Calculated properties

[r2SCAN meta-GGA] Ir₄CuPd₃ [C222]: K0 = 278 GPa
[DFT-LDA] MgCdSe2 [Cm], Cl substituting for Se (site 5 of 6), 1 in 18: calculated width of the largest electronic gap close to EF = 1.119 eV, calculated energy gap between occupied and unoccupied states = 0.000 eV
[r²SCAN+D3(BJ)-ATM] Cu2RhSe4 [P2/m]: average volume per atom = 18.9 Å³/atom
[HISS] Cu2SiSe3 [Cmc21], (100) surface, 17.2 Å film: calculated bandgap energy = 2.44 eV
[r²SCAN+rVV10] Cu₂CoBr₄ [I-42m], (101) facet, film thickness 4.9 Å: largest on-site spin moment = 2.475 μ_B
[HSE06+D3(BJ)] orthorhombic CuGeO₃ (remark: not the ground state): calculated width of the largest electronic gap close to EF = 3.352 eV, calculated energy gap between occupied and unoccupied states = 3.352 eV, largest on-site spin moment = 0.775 μ_B [experiment: optical gap 3.5 eV (roughly, at an unstated temperature, from the absorption edge)]
[DFT (PBEsol)] LaCuGa [P31m]: average DOS within approximately ±0.4 eV of the Fermi level = 0.570 states/eV per atom
[PET-OMat-S (machine-learned potential)] δ-TiN, Na_Ti, 1/27 substitution: substitution energy = 3.12 eV
[HSE06 hybrid DFT] Sr₂Mn₂SnO₈ [C2/m], (110) facet, film thickness 5.2 Å (remark: doubtful: the result may have an error that comes from the set-up or the analysis): largest on-site spin moment = 2.532 μ_B
[SG4] La₃Al₃Ga [Imm2]: enthalpy of formation = -0.44 eV atom⁻¹
[DFT (PBEsol)] hcp Ni [P63/mmc], (11-20) surface, 4.9 Å film: surface energy σ = 2.72 J/m^2 [experiment: Ni (Fm-3m): mean surface energy 1.86 J/m²]
[DFT (PBEsol)] NaLiZnTe₂ [P3m1], (11-20) facet, film thickness 11.0 Å: CBM depth below vacuum = 3.22 eV
[HSE06 hybrid DFT] Zr2PtPd [Pmn21]: average volume per atom = 18.9 Å³/atom
[r²SCAN+SOC] Sr₅Ge₂Si [I4/mcm]: average DOS within approximately ±0.4 eV of the Fermi level = 0.422 states/eV per atom
[PBEsol+DMFT] Ru₄IrRhCo₈ [Pm]: largest local d moment surviving at long times in the paramagnet = 0.736 μ_B, maximum short-time (τ = 0) d-shell moment = 1.629 μ_B, mass enhancement m*/m = 1.844
[DFT (PBEsol)] GeSi₃ [P-4m2], (100) facet, 13.6 Å film with H-terminated surfaces: calculated bandgap energy = 0.74 eV
[vdW-DF-C09] Pd [Fm-3m], (311) surface, 5.8 Å film (remark: doubtful: it includes the strain energy of another functional's geometry): surface energy σ = 2.27 J/m^2 [experiment: Pd (fcc, Fm-3m): mean surface energy 2.1 J/m²]
[r2SCAN meta-GGA] TiMnCoGe [F-43m], Ga_Ge, 1/8 substitution (remark: doubtful): largest on-site spin moment = 0.061 μ_B
[HSEsol] Ni2Cu3Al3 [P-62m]: average DOS within approximately ±0.2 eV of the Fermi level = 0.223 states/eV per atom
[DFT (PBEsol)] Y2CF2, (11-20) film, about 7 Å thick (on the ordered crystal's own axes), with Sc for the outermost Y: mean distance to the closest neighbouring atom = 2.155 angstrom, thickness between the outermost atoms = 5.601 angstrom, distance from a substituent to the closest unsubstituted atom of the slab = 2.119 angstrom
[r2SCAN meta-GGA] Ni2In-type MnCoGe, Pb_Mn, 1/12 substitution: substitution energy = 3.84 eV
[HSE12s] IrRh₃ [Pm-3m], (111) facet, film thickness 6.6 Å: average DOS within approximately ±0.2 eV of the Fermi level = 0.934 states/eV per atom
[PBEsol+DMFT] Ir₂Ni [I4/mmm]: calculated bandgap energy = 0.00 eV
[MACE-MPA-0 (machine-learned potential)] AgGaOS [P2₁/c], (001) facet, film thickness 11.6 Å: surface energy σ = 0.31 J/m^2
[BEEF-vdW] HfCo₄Zn₈ [C2/m]: average DOS within approximately ±0.4 eV of the Fermi level = 0.691 states/eV per atom, spin polarisation of the electronic states near the Fermi level = -30.16 %, largest on-site spin moment = 1.118 μ_B
[HSE06 hybrid DFT] CaNiSi₂ [C2/c], Pb_Si (4-fold site), 1/16 substitution: substitution energy = 1.64 eV
[r2SCAN meta-GGA] Ni₆Cu₃Sn₂Sb [P-3m1], Pd_Ni (next to 4 Cu, 1 Sb and 3 Sn), 1/24 substitution: lattice parameter a = 4.200 angstrom, cell parameter along the c axis = 10.28 angstrom, average distance from the dopant site to its 8 nearest neighbors = 2.641 angstrom, change in cell volume per atom = 0.877 %
[MGGAC] Ta₂VFe [P4/mmm], (110) facet, film thickness 4.3 Å: calculated bandgap energy = 0.00 eV
[r2SCAN meta-GGA] Mo3Ge4Si2 [C2/m], In substituting for Ge (next to 3 Ge, 5 Mo and 2 Si), 1 in 12: lattice parameter a = 8.787 angstrom, lattice parameter b = 3.286 angstrom, cell parameter along the c axis = 9.903 angstrom, average distance from the dopant site to its 10 nearest neighbors = 2.770 angstrom, change in cell volume per atom = 1.758 %
[MS-B86bl] Tl₃In₂I₅ [C2/m]: calculated bandgap energy = 2.03 eV
[r2SCAN meta-GGA] BaV2CoO8 [P-3], (10-10) surface, 13.4 Å film: total magnetic moment per atom = 0.08 μB/atom
[HSE06 hybrid DFT] Pd₃Ag₄ [Immm], (100) facet, film thickness 7.0 Å: WF = 4.42 eV